Computed values

| crystal | symmetry | theory | result | experimental value |
|---|---|---|---|---|
| rhombohedral As2Cu3K3 | #166 | DFT-HSE06 | theoretical Eg 2.06 eV | - |
| 2H-AgGaO2 | #194 | DFT-r2SCAN | formation energy from the elements -1.42 eV per atom | - |
| Y3S2F2 | R-3m | r2SCAN+rVV10 | magnetic moment 0.00 μB/atom | - |
| monoclinic As2Cu2KLa | #12 | DFT-r2SCAN | average volume per atom 22.5 Å3/atom | - |
| tetragonal GeMgMn | #129 | DFT-PBE | average volume per atom 16.3 Å3/atom | volume 17.14 Å³/atom (diffraction) |
| tetragonal AcNbO4 | #141 | DFT-HSE06 | average volume per atom 17.6 Å3/atom | - |
| trigonal ordered ZrSe1.5S0.5 | #164 | DFT-HSE06 | theoretical Eg 1.06 eV | - |
| cubic Cs2H6NaY | #225 | DFT-r2SCAN | theoretical Eg 3.26 eV | - |